Calculated properties

Formula, Symmetry, System, Method, Remark, Result, observed
NiCoFeMn, R3m, "+4.5% (0001) biaxial strain, out-of-plane dimension fixed", DFT-r2SCAN, -, total magnetic moment per atom 2.20 μB per atom, "unstrained NiCoFeMn (fcc, Fm-3m): saturation moment per atom 0.19 μB (as-cast, not at 0 K)"
Nb7Ge, I4/mmm, -, DFT-r2SCAN, -, V/N 17.7 Å³ per atom, -
In4NP2Sb, Pm, -, PET-MAD-S 1.6 (machine-learned potential), -, modulus of rigidity (Hill average) 27.51 GPa; Young's modulus E in the Hill approximation 72.51 GPa; Hill-averaged Poisson ratio 0.318; empirically predicted hardness HV 4.155 GPa; longitudinal wave velocity of the polycrystalline aggregate 4.330 km/s; transverse sound velocity vt of the polycrystalline aggregate 2.238 km/s, -
SnIn2Pd6Sb, P-6m2, -, DFT-PBEsol, -, V/N 18.4 Å³ per atom, -
MgHgSeTe, P-4m2, -, DFT-PBEsol, -, computed E_gap 0.46 eV, -
Cr2TiNbN4, Cm, -, mBEEF, -, total magnetic moment per atom 0.00 μB per atom, -
ordered In0.8Ga0.2N, I4/m, -1.6% strain applied along the [100] axis, DFT-HSE06, -, V/N 11.8 Å³ per atom, -
rhombohedral BiBa2SbO6, -, "+1% (0001) biaxial strain, out-of-plane dimension fixed", PET-MAD-S 1.6 (machine-learned potential), -, strain energy Es 2.858 meV per atom; average in-plane stress (tensile positive) 2.847 GPa, -
ordered Ge0.875Si0.125, Cm, +0.75% strain applied along the [100] axis, Tersoff (force field), -, V/N 22.4 Å³ per atom, -
CsSbF4 (cesium tetrafluoroantimonate(III)), C2, using the CsAsF4 cell parameters, DFT-r2SCAN, -, conduction-band effective mass 1.21 m_0, -
C10H12N2O8S2, P-1, -2% equibiaxial strain in (001), PET-OMat-S+D3(BJ) (machine-learned potential), -, V/N 10.2 Å³ per atom, unstrained C10H12N2O8S2 (P-1): volume 10.53 Å³/atom (diffraction)
9R-zinc sulfide, -, -, Stillinger-Weber (force field), -, C44 20.48 GPa; Hill-averaged Poisson ratio 0.372; longitudinal wave velocity of the polycrystalline aggregate 5.162 km/s; transverse sound velocity vt of the polycrystalline aggregate 2.329 km/s; Debye temperature from elastic constants 289.2 K, "ZnS (F-43m): transverse speed of sound 2.78 km/s (from the shear modulus and density); ZnS (phase not stated): Poisson's ratio 0.3, Debye temperature 315 K; ZnS (sphalerite, F-43m): longitudinal speed of sound 5.31 km/s"
Pb4Sn4SeTe7, R3m, -, rSCAN, -, computed E_gap 0.50 eV, -
TaPtGe, P21/m, -, MS-PBEl, -, enthalpy of formation -0.44 eV per atom, -
AlBiPAs, Cm, -, MACE-MPA-0 (machine-learned potential), -, V/N 27.2 Å³ per atom, -
Li6PS5Cl, F-43m, -, SevenNet-0 (machine-learned potential), -, enthalpy of formation -1.10 eV per atom, -
Pb2MnPtO6, R-3, -, PET-OMat-S (machine-learned potential), -, B0 86 GPa, -
HgCd2S2Te, I-4m2, -, PBEsol0, -, computed direct band gap 1.515 eV, -
AgSbF6 (silver hexafluoroantimonate), Fm-3m, -, DFT-HSE06, -, computed direct band gap 3.329 eV, -
NiCuZr4, I422, -, EAM (force field), -, V/N 17.9 Å³ per atom, -
Y2Ni2CGe2, C2/m, -, DFT-PBEsol, -, V/N 15.8 Å³ per atom, -
La3Ni2Sn7, Cmmm, "-2.4% uniaxial strain along [010], other dimensions held", DFT-r2SCAN, doubtful, strain energy Es 6.707 meV per atom, -
SnZrTi2O8, P422, -, DFT-HSE06, -, computed E_gap 2.82 eV, -
Zn2CdHg2Se2Te3, P1, Cm order with 46% unlike pairs, DFT-PBEsol, -, lattice parameter a 4.362 Å; lattice parameter b 7.555 Å; unit cell dimension c 9.748 Å; mass density 6.715 g/cm³; nearest-neighbor distance averaged over all atoms 2.595 Å, -